Within HSE06 (on a learned potential's structures, which DFT didn't relax again where its forces were small, with any size correction from that potential's own relaxations, and in HSE06's lattice), Hf3Sc4O12 (space group R3) (ion: Cu, by: interstitial, directions: 1) is found to have a migration barrier for interstitial Cu along the easiest path, by HSE06 of 1.47 eV.

CsLaCdTe3 (space group Cmcm) was studied in r²SCAN+rVV10, where its density equals 5.38 g/cm³, its energy above competing phases equals -21 meV/atom and its cohesive energy equals 3.66 eV/atom. Experimentally, it has a density of 5.404 g/cm³ (orthorhombic, calculated from X-ray cell).

GeSi11C12 (space group Pm) was studied in HSE06+D3, where its volume equals 10.2 Å³ per atom.

Within DFT-r2SCAN, Cu4Co3 (space group I4/mmm) (remark: the magnetic order is undecided) is found to have a largest atomic moment of 1.93 μB, a magnetisation of 0.00 T, a size of the spin polarisation at Fermi level of 0.00 % and a lead of parallel spins over the best other order of -1 meV per magnetic atom.

Ir2Mo2B (space group P6_3/mmc) was studied in DFT-r2SCAN, where its shear modulus equals 129 GPa and its Young's modulus equals 340 GPa.

A neutral vacant Ni site in Ga2Ni (space group Immm) was studied in DFT-r2SCAN, where its change of the net moment by a vacancy equals 0.00 μB.

Within DFT-r2SCAN, the (011) surface of Co4SiP3 (space group Pm) (slab: large) is found to have an adsorption energy of H2O by r2SCAN of -0.57 eV, an adsorption energy of NH3 by r2SCAN of -1.15 eV and an adsorption energy of H2O less that of NH3 by r2SCAN of 0.58 eV.

The (001) surface of Re2V (space group I4/mmm) was studied in DFT-r2SCAN, where its work function equals 3.20 eV.

The H interstitial in Al2InP3 (space group Cc) was studied in DFT-r2SCAN, where its binding energy of one added H atom equals -1.88 eV, its volume that one added H atom takes up equals 5.9 Å³ and its change of the cell's net moment with one H atom added equals 1 μB.

The (10-10) surface of Ta3Au (space group R-3m) was studied in DFT-r2SCAN, where its surface energy equals 2.42 J/m².

Within DFT-r2SCAN, a neutral vacant In site in SnInCuS4 thiospinel (space group Imma) is found to have a change of the net moment by a vacancy of 0.99 μB.

orthorhombic Ba2SiO4 (space group Pnma) (ion: H, by: interstitial, directions: 3) was studied in r²SCAN (on a learned potential's structures, which DFT didn't relax again where its forces were small, with any size correction from that potential's own relaxations), where its migration barrier for interstitial H in all three directions equals 0.92 eV.

Within DFT-r2SCAN, the (001) surface of Mo3As (space group P4/nmm) is found to have a surface energy of 0.25 J/m².

Within r²SCAN+rVV10, KZr4Cu2Si4P2Se2F (space group P-4m2) is found to have a volume of 17.8 Å³ per atom.

Within DFT-r2SCAN, Ir2B (space group P6_3/mmc) is found to have a formation energy of -0.16 eV per atom.

V2ZnO6 (space group P4_2/mnm) was studied in r²SCAN+rVV10, where its volume equals 9.8 Å³ per atom. In experiments on V2ZnO6 (C2), the volume is 11.07 Å³/atom (diffraction).

Within DFT-r2SCAN, Mo6BiY11Ba18O54 (space group P-1) is found to have a holes' least distance to the next band, among the states near their edge of 1.52 eV and a distance from the holes' edge to the other spin's of 0.00 eV.

BeAg2O4 (space group P4/nmm) was studied in DD-r²SCANH with spin-orbit coupling, where its computed band gap equals 1.82 eV.

Within DFT-r2SCAN, Pb2Zr2C (space group P-3m1) is found to have a formation energy of -0.50 eV per atom.

Within a hydrogen-like model (on r²SCAN's band mass), the H interstitial in Ag2GeO3 (space group P2_12_12_1) (remark: a hydrogen-like estimate) is found to have a defect's deepest level by DD-RSH-CAM, from the nearer band edge of 0.09 eV and an interstitial hydrogen's donor level below the conduction-band bottom, by DD-RSH-CAM of 0.09 eV.

MoWSeS3 (space group Pnma) was studied in DFT-r2SCAN, where its net magnetic moment equals 0.00 μB per atom.

Al3GaLi4O8 (space group P1) was studied in DFT-r2SCAN, where its bulk modulus equals 99 GPa.

ScIrO4 (space group P21/c) was studied in DFT-HSE06, where its computed band gap equals 1.20 eV.

Within DFT-r2SCAN, PaPd5Hg2 (space group P4/mmm) is found to have a density of 13.73 g/cm³, an energy above competing phases of 30 meV/atom, a cohesive energy of 3.98 eV/atom and a states at Fermi level of 0.70 per eV per atom.